Calculated properties

* Sr2PdAg(010) surface (P21/m), 4.6 Å thick film: HSE06 electron work function 2.75 eV
* BaPd2SnSb (P4/nmm): MS-PBEl (remark: doubtful: it includes the strain energy of another functional's geometry) E_form -0.85 eV/atom
* Ag2SnSbTe4 (P2/m), substitutional Mn impurity at the Sb site, 1 in every 4 substituted: r2SCAN near-Fermi-level density of states (DOS, window half-width ≈ 0.4 eV) 0.304 states/eV per atom, degree of spin polarisation around EF 12.12 %, total spin moment per cell 4.663 μB, largest single-site spin moment (m_max) 4.531 μB
* TiAgCuAl9 (P4mm), substitutional Cd impurity at the Al site (next to 8 Al, 2 Cu and 2 Ti), 1 in every 36 substituted: r2SCAN ΔE_sub 0.55 eV
* CaPtGa2, (010) slab, thickness: approx. 10 Å: PBEsol near-Fermi-level density of states (DOS, window half-width ≈ 0.2 eV) 0.474 states/eV per atom
* dizirconium silicide (I4/mcm): HSE06 near-Fermi-level density of states (DOS, window half-width ≈ 0.4 eV) 0.383 states/eV per atom
* Cs2PdHgCl6(100) surface (I4/mmm), 3.7 Å thick film: r2SCAN E_vac − E_CBM 4.13 eV
* Sr2Rh5Zn5 (Pmmm), neutral Rh-on-Zn antisite (next to 4 Rh and 4 Zn), 24-atom cell, μi = μi(pure element): PBEsol energy of formation 0.63 eV
* TaNi6Ga (P4/mmm), substitutional W impurity at the Ta site, 1 in every 4 substituted: HSE06 (remark: doubtful: the average over energy may be far from the value at the Fermi level itself, and can even change the other way) near-Fermi-level density of states (DOS, window half-width ≈ 0.4 eV) 0.262 states/eV per atom
* Ti2In (P63/mmc): MGGAC near-Fermi-level density of states (DOS, window half-width ≈ 0.2 eV) 1.110 states/eV per atom
* Rb2PbGe2Se4 (C2/m): PBEsol E_form -0.64 eV/atom
* Zr3IrRh2Zn3(10-10) surface (P-62m), 18.8 Å thick film: vdW-DF3-opt1 near-Fermi-level density of states (DOS, window half-width ≈ 0.2 eV) 0.749 states/eV per atom
* MgZn3SSe3 (P3m1), (11-20) surface, 7.9 Å film: r2SCAN+SOC (remark: doubtful: it includes the strain energy of another functional's geometry) surface energy γ 0.39 J/m²
* Pd7BiAs2 (Fmmm), neutral Pd monovacancy (10-fold site), 30 atoms per supercell: PBEsol near-Fermi-level density of states (DOS, window half-width ≈ 0.4 eV) 0.475 states/eV per atom
* RhCoCu2Al6(11-20) surface (P3m1), 6.1 Å thick film: PBEsol surface energy γ 1.67 J/m²
* Pb2SeTe (Pmm2): r2SCAN-L calculated width of the largest electronic gap close to EF 0.756 eV, calculated gap between the highest occupied and lowest unoccupied levels 0.756 eV; vs experiment: PbSe0.5Te0.5 (alloy, Fm-3m): band gap = 0.3 eV (300 K, optical gap)
* SnW2MoS8 (Pmm2), substitutional Ta impurity at the W site (site 1 of 2), 1 in every 4 substituted: r2SCAN+D3(BJ) ΔE_sub -1.27 eV
* Cu2ZnAlTe4 (I-42m), substitutional S impurity at the Te site, 1 in every 16 substituted: HSE06 ΔE_sub -0.50 eV
* La6CoZn2 (P-62m): LDA near-Fermi-level density of states (DOS, window half-width ≈ 0.4 eV) 1.185 states/eV per atom
* IrCoGe2Si2 (C2/m): PET-OMat-S (machine-learned potential) cell volume per atom 15.3 A^3/atom
* Cu3In2 (P-3m1), neutral Cu monovacancy (11-fold site), 45 atoms per supercell: PBEsol near-Fermi-level density of states (DOS, window half-width ≈ 0.4 eV) 0.235 states/eV per atom
* B19 WIr(001) surface (Pmma), 9.6 Å thick film: r2SCAN surface energy γ 2.69 J/m²
* LuFe2Si2(100) surface (I4/mmm), 3.9 Å thick film: PBEsol mean distance to the closest neighbouring atom 2.378 angstrom, extent of the slab's atomic coordinates along the surface normal 2.656 angstrom, closest atom–atom distance 2.310 angstrom
* TaNi7As2(100) surface (I4/mmm), 3.7 Å thick film: HSE06 electron work function 4.61 eV